First-principles data

Zn2PbSiAs4 in I-4, no. 82
functional: HSE06
calculated band gap: 0.65 eV

Ag2CuSbTe4 in I-42m, no. 121
functional: HSEsol
volume: 30.3 Å³/atom

KTbS2 in R-3m, no. 166
functional: r²SCAN
volume: 26.1 Å³/atom
experiment: volume 25.94 Å³/atom (295 K, diffraction)

CuGaSnS4 in I-4
functional: HSE06
calculated band gap: 2.12 eV

Ca5CuPb3 in P6_3/mcm, no. 193, (0001) slab
functional: r²SCAN
work function: 2.94 eV

CuPdSbS3 in P2_12_12_1, no. 19
functional: r²SCAN+rVV10
net moment: 0.00 μB/atom

SmPdIn in P-62m, no. 189, (11-21) slab
functional: r²SCAN
surface energy: 1.09 J/m2

orthorhombic perovskite TbGaO3
functional: Boltzmann equation in the hybrid HSE06
share of the lattice thermal conductivity that is tunnelling between modes at 300 K by the Boltzmann equation in HSE06: 7.77 %
ratio of the best direction's lattice thermal conductivity to the worst's at 300 K by the Boltzmann equation in HSE06: 1.13
lattice thermal conductivity in its worst direction at 300 K by the Boltzmann equation in HSE06: 6.18 W/(m K)
mean width of the phonons, as a share of their frequency, at 300 K by the Boltzmann equation in HSE06: 2.33 %
mean lattice thermal conductivity in HSE06 at 300 K: 6.69 W/(m K)

Sc3Te4 in I-43d
functional: r²SCAN
remark: the magnetic order is undecided
net moment: 0.09 μB/atom

MnPd3Ge2 in Pnma, no. 62
functional: r²SCAN
remark: the magnetic order is undecided
net moment: 0.66 μB/atom

Zn2PN3 in Cmc2_1, no. 36, temperature: 300, grain: 20, mass of: P, mass: 65.4
functional: Boltzmann equation in r²SCAN, with P's mass set to 65.4
mean lattice thermal conductivity at 300 K by the Boltzmann equation in r2SCAN, with one element's mass changed: 30.69 W/(m K)
lattice thermal conductivity in its best direction at 300 K by the Boltzmann equation in r2SCAN, with one element's mass changed: 34.00 W/(m K)
lattice thermal conductivity in its worst direction at 300 K by the Boltzmann equation in r2SCAN, with one element's mass changed: 28.24 W/(m K)
ratio of the best direction's lattice thermal conductivity to the worst's at 300 K by the Boltzmann equation in r2SCAN, with one element's mass changed: 1.20
mean lattice thermal conductivity with one isotope of each element at 300 K by the Boltzmann equation in r2SCAN, with one element's mass changed: 31.77 W/(m K)
mean width of the phonons, as a share of their frequency, at 300 K by the Boltzmann equation in r2SCAN, with one element's mass changed: 1.20 %

CuMg2AlSe4 in I-42m, no. 121
functional: HSE06
lattice thermal conductivity along a at 300 K by the Boltzmann equation in HSE06: 4.82 W/(m K)
lattice thermal conductivity along b at 300 K by the Boltzmann equation in HSE06: 4.82 W/(m K)
lattice thermal conductivity along c at 300 K by the Boltzmann equation in HSE06: 5.18 W/(m K)
free path beyond which half of the heat is carried at 300 K by the Boltzmann equation in HSE06: 89.1 nm
mean lattice thermal conductivity with one isotope of each element at 300 K by the Boltzmann equation in HSE06: 5.02 W/(m K)
share of the heat-carrying phonons' scattering that is by four-phonon collisions at 300 K by the Boltzmann equation in HSE06: 16.4 %

K2ThS3 in C2/m, no. 12
functional: HSE06
calculated band gap: 3.96 eV

CaHfN2 in R-3m, no. 166
functional: r²SCAN
share of the positive part of the expansion at 300 K that modes with a negative Grüneisen parameter cancel, by r2SCAN: 0.00 %
mean linear thermal expansion at 300 K in the full quasi-harmonic approximation by r2SCAN: 9.2 10⁻⁶/K

MnNi5 in P4/mmm
functional: Meep, on r²SCAN
wire-grid extinction ratio at 365 nm: 27.7 dB
wire-grid transmittance at 365 nm: 70 %

HgInAsSe in R3m, no. 160
functional: HSE06
calculated least direct gap: 0.20 eV

InTiN2 in R-3m, no. 166
functional: PBEsol
volume: 11.1 Å³/atom

Hg2Ge2AsP3 in C2, no. 5
functional: r²SCAN
remark: without scattering by electrons
lattice thermal conductivity along a at 300 K by the Boltzmann equation in r2SCAN: 1.89 W/(m K)
lattice thermal conductivity along b at 300 K by the Boltzmann equation in r2SCAN: 1.86 W/(m K)
lattice thermal conductivity along c at 300 K by the Boltzmann equation in r2SCAN: 1.98 W/(m K)
mean lattice thermal conductivity with one isotope of each element at 300 K by the Boltzmann equation in r2SCAN: 1.89 W/(m K)
lattice thermal conductivity in its best direction at 300 K by the Boltzmann equation in r2SCAN: 2.00 W/(m K)

KUO3 in Pm-3m, no. 221
functional: r²SCAN+U
calculated least direct gap: 2.47 eV

Pb2WO5 in P21/c, gap: HSE06
functional: the Bethe-Salpeter equation (on r²SCAN's bands)
binding energy of the lowest singlet exciton by the Bethe-Salpeter equation: 0.518 eV
separation of the lowest singlet from the first that isn't dark: 15 meV

Zn2OSe in I-42d
functional: r²SCAN
lattice thermal conductivity in its best direction at 300 K by the Boltzmann equation in r2SCAN: 12.28 W/(m K)

Na2Sn in Cmcm, no. 63
functional: Eliashberg theory (on r²SCAN's linear response, with PBEsol's spin-orbit correction)
Sommerfeld coefficient γ in r2SCAN, with any correction for spin-orbit coupling: 3.22 mJ/(mol K²)
superconducting temperature by anisotropic Eliashberg theory in r2SCAN, with any correction for spin-orbit coupling: 0.5 K
electron-phonon coupling λ in r2SCAN, with any correction for spin-orbit coupling: 0.45
superconducting temperature by isotropic Eliashberg theory in r2SCAN, with any correction for spin-orbit coupling: 0.4 K
London penetration depth without defects in r2SCAN, with any correction for spin-orbit coupling: 107 nm
coherence length without defects in r2SCAN, with any correction for spin-orbit coupling: 1064 nm

Lu3Co11B4 in P6/mmm, no. 191
functional: r²SCAN
remark: the magnetic order is undecided
net moment: 0.59 μB/atom

Ti4CN in P21/c
functional: r²SCAN
density: 4.74 g/cm³
energy above competing phases: 0 meV/atom
cohesive energy: 6.29 eV/atom
states at Fermi level: 0.53 per eV per atom